Simulation summary

formula; symmetry; case; measured; theory; remark; result
antifluorite Mg₂Si; -; -; volume 21.22 Å³/atom (diffraction); r2SCANh; -; V/N 21.1 Å³/atom
trigonal TiBr₂; P3̄m1, no. 164; -; formation enthalpy -402 kJ/mol (298 K); vdW-DF3-opt2; -; formation enthalpy -1.11 eV per atom
BaSn2S5; Pccn; -; BaSn2S5 (orthorhombic): band gap 2.35 eV (single crystal, approximate value); r2SCAN meta-GGA; -; calculated band gap Eg 1.97 eV
Cs2SnI6; Fm-3m; -; volume 43.67 Å³/atom (293 K, diffraction); HSE06+D3; -; V/N 41.9 Å³/atom
alpha-Pt₂Si; -; -; a = 3.93, c = 5.91 Å (tetragonal); revPBE; -; "unit-cell parameter a 3.986 Å; c-axis lattice parameter 6.036 Å"
wolframite-type WFeO₄; -; -; volume 11.31 Å³/atom (diffraction); DFT-LDA; -; V/N 10.3 Å³/atom
langasite-type TaGa₃Ca₃Si₂O₁₄; -; -; C11 156.4 GPa (296 K, at constant electric field), C12 74.6 GPa (296 K, at constant electric field), C13 85.5 GPa (impedance and pulse-echo); r2SCAN meta-GGA; -; "shear modulus (isotropic average) 41.1 GPa; Young's modulus (isotropic average) 110 GPa; isotropic Poisson's ratio 0.338; elastic stiffness constant C11 160 GPa; elastic stiffness constant C12 77.8 GPa; elastic stiffness constant C13 80.5 GPa"
orthorhombic BiSeI; Pnma, no. 62; -; a = 8.697, b = 4.221, c = 10.574 Å (293 K, diffraction, on the paper's own axes); r2SCAN+rVV10; -; "unit-cell parameter a 8.795 Å; lattice constant b 4.226 Å; c-axis lattice parameter 10.663 Å"
BaSm2ZnO5; Pnma; -; static permittivity 18.5 (ceramic, microwave frequency (GHz)); HSEsol; -; low-frequency dielectric constant 21.3
cubic BaB₆; Pm3̄m, no. 221; -; -; rVV10; -; "elastic stiffness constant C33 379 GPa; elastic stiffness constant C44 109 GPa; elastic stiffness constant C66 109 GPa"
Gd3Ga5O12; Ia-3d; on the r2SCAN structure; band gap 5.7 eV (garnet, 298 K); LC-ωPBE; -; calculated minimum direct energy gap 10.63 eV
quartz-type GeO₂; -; -; volume 13.54 Å³/atom (298 K, diffraction); rVV10; -; V/N 13.8 Å³/atom
α-BiB₃O₆; C2, no. 5; -; bulk modulus 38 GPa (high-pressure powder XRD); BEEF-vdW, Reuss's bound, as under hydrostatic pressure; -; B0 35 GPa
goslarite (ZnSO₄·7H₂O); -; -; formation enthalpy -735.79 kcal/mol for ZnSO4(H2O)7, or -1.1817 eV/atom (298 K); BLYP; -; formation enthalpy -1.05 eV per atom
orthorhombic NaNO₂; Imm2, no. 44; -; -; r2SCAN meta-GGA; -; "elastic stiffness constant C33 71.7 GPa; elastic stiffness constant C44 15.2 GPa; elastic stiffness constant C66 10.3 GPa"
brucite MgO₂H₂; -; -; bulk modulus 42 GPa (quasi-hydrostatic compression); rev-vdW-DF2, Reuss's bound, as under hydrostatic pressure; -; B0 44 GPa
hexagonal Ni₂P; -; -; -; DFT-LDA; -; Ni spin moment 0.00 μ_B
zinc-blende GaAs; F-43m; -; zone-centre LO phonon 8.7 THz (n-type, approximate); HSE06 hybrid DFT; -; "highest zone-center phonon frequency with LO-TO splitting 291 cm-1; longitudinal optical phonon frequency at the Γ point 291 cm-1"
MgO; -; -; bulk modulus 162.8 GPa (single crystal, adiabatic, ultrasonic); revPBE+D3; -; B0 160 GPa
orthorhombic ZnHoCsTe₃; Cmcm, no. 63; -; -; vdW-DF2; -; formation enthalpy -1.15 eV per atom
RbBa2P5O15; Pc; -; -; AM05; -; "unit-cell parameter a 8.773 Å; lattice constant b 7.403 Å; c-axis lattice parameter 14.056 Å; unit-cell angle β 128.63 °"
orthorhombic InI; Cmcm, no. 63; geometry from r2SCAN plus rVV10 nonlocal correlation; electronic permittivity 7.7; r2SCAN+rVV10 with independent particles and G0W0's gap; -; high-frequency relative permittivity 8.11
cubic CeO₂; -; -; formation enthalpy -3.7612 eV/atom (298 K); BEEF-vdW; -; formation enthalpy -3.41 eV per atom
tetragonal Ta₅Ge₃; I4/mcm, no. 140; -; a = 6.6, c = 12.01 Å (α, tetragonal); HSE06 hybrid DFT; -; "unit-cell parameter a 6.617 Å; c-axis lattice parameter 12.023 Å"
α-TeO₂; -; -; refractive index 2.35, size of the birefringence 0.16 (paratellurite, single crystal, at 589 nm); PBE+D3; of the electrons alone, at long wavelengths; "real part of the refractive index 2.43; refractive index anisotropy (Δn) 0.166"
monoclinic Ti₂La₂O₇; -; -; a = 7.809, b = 5.546, c = 13.014 Å (powder diffraction, on the paper's own axes); r2SCAN+rVV10; -; "unit-cell parameter a 7.782 Å; lattice constant b 5.540 Å; c-axis lattice parameter 12.992 Å; unit-cell angle β 98.63 °"
tetragonal AlCuTe₂; I4̄2d, no. 122; -; -; r2SCAN meta-GGA; -; cohesive energy per atom 3.43 eV per atom
orthorhombic NiB; Cmcm, no. 63; -; formation enthalpy -46.4 kJ/mol (orthorhombic, 298 K); optB86b-vdW; -; formation enthalpy -0.24 eV per atom
hcp Hf; P63/mmc; -; volume 22.38 Å³/atom (diffraction); BLYP; -; V/N 23.1 Å³/atom
monoclinic AlCaSiN₃; Cc, no. 9; -; AlCaSiN3 (alloy, Cmc21): band gap 5.0 eV; DFT-LDA; -; calculated band gap Eg 3.26 eV
AlB2-type TaB₂; -; -; formation enthalpy -209.2 kJ/mol (hexagonal, 298 K); r2SCAN+rVV10; -; formation enthalpy -0.70 eV per atom
corundum-type V₂O₃; R3̄c, no. 167; -; ordered moment 1.2 μB (for V); PBE+D3; -; V spin moment 1.08 μ_B